Crystal; Space group; System; experiment; Theory; Remark; Result
AuInGeO4; I-4, tetragonal; using the AgInGeO4 cell parameters; -; HSE06; doubtful; calculated lowest direct bandgap 1.457 eV
MgYScPt2; I-4m2, tetragonal; +0.5% biaxial strain parallel to (001); -; optB88-vdW; -; N(E) within ~0.2 eV of EF 0.729 states/eV per atom
KGaSnSeS3; P1, triclinic; -; -; LDA; -; minimum optical phonon frequency ω_min at the Γ point (imaginary modes negative) 61.99 cm^-1
Ta3Nb3Pt2; R32, rhombohedral; -; -; GGA-PBEsol; doubtful; ρ(300 K) 318.9 uOhm cm
AlB4N5; I-4m2, tetragonal; -1.5% biaxial strain parallel to (001); -; GFN1-xTB (tight binding); -; "ΔE vs. the undeformed cell 6.380 meV per atom; mean in-plane stress σ∥ (positive = tensile) -10.10 GPa"
Sr4CoCuAg2N2; I4/mmm, tetragonal; -; -; r²SCAN; -; "lattice parameter along the a axis 7.659 Å; crystallographic density Dx 5.520 g/cm³; average nearest-neighbor distance ⟨dNN⟩ 2.464 Å"
TaNbSi2C4; P3m1, trigonal; -4.5% biaxial strain parallel to (10-10); -; HSE06; -; calculated band-gap energy 0.00 eV
wurtzite CdTe; P63mc; -0.5% uniaxial strain along [0001]; -; bond-order (force field); -; "ΔE vs. the undeformed cell 0.135 meV per atom; tension-positive uniaxial stress -0.254 GPa"
Li2BaSnO4; I-42m, tetragonal; -; -; HSE06; -; calculated band-gap energy 4.42 eV
BaCaPF; P4/nmm; -; -; r²SCAN; without LO-TO splitting; highest phonon wavenumber at q = 0 (without LO–TO splitting) 310 cm^-1
Ba3MgGe2; Pn-3m, cubic; -; -; r²SCAN; -; atomic volume 39.1 A^3/atom
CuScS2; I-42d, tetragonal; sheared by +3.38% between the [001] and [110] axes; -; r²SCAN; -; "ΔE vs. the undeformed cell 1.554 meV per atom; τ_shear 0.705 GPa"
Cd2HfO4; C2/m, monoclinic; -; -; LDA; -; atomic volume 12.9 A^3/atom
FrRbTiCl6; F-43m, cubic; -; -; optB86b-vdW; doubtful: it includes the strain energy of another functional's geometry; ΔEf -2.04 eV atom⁻¹
Cd3Al3Sb3SO2; Cm, monoclinic; -; -; HSE06; -; calculated band-gap energy 0.00 eV
CsKNa2C4; Pmm2, orthorhombic; -; -; LDA; doubtful; harmonic mean of the directional hole effective masses 1.692 m_e
K2MgGeSe4; I-42m; +3.6% biaxial strain in the (110) plane, other dimensions held; -; SevenNet-0 (machine-learned potential); -; "ΔE vs. the undeformed cell 10.40 meV per atom; mean in-plane stress σ∥ (positive = tensile) 1.514 GPa"
Ge2S3; R-3, rhombohedral; -1% uniaxial deformation along [0001]; -; r2SCAN+rVV10; -; average transverse strain 0.120 %
AlB4P4Sb; I-4, tetragonal; -; -; GGA-PBEsol; -; bulk modulus B0 133 GPa
Ag2In2SeSTe2; C2, monoclinic; -; -; AM05; doubtful: it includes the strain energy of another functional's geometry; mixing energy relative to AgInSeTe and AgInSTe in the I212121 structure -0.618 meV per atom
In2SSe2; Cm, monoclinic; -; -; SevenNet-0 (machine-learned potential); -; atomic volume 30.4 A^3/atom
Mg2HfTiO6; R3; -; -; GGA-PBEsol; -; "transverse sound velocity vt of the polycrystalline aggregate 3.779 km s⁻¹; ΘD (elastic) 567.2 K"
K3Ta2BiO9; P-3m1; -; -; HSE06; -; calculated lowest direct bandgap 3.284 eV
C49 TiSi2; Cmcm; +1.5% uniaxial strain along [001]; unstrained TiSi2 (Fddd): volume 14.14 Å³/atom (diffraction); r2SCAN+D3(BJ)-ATM; -; atomic volume 14.1 A^3/atom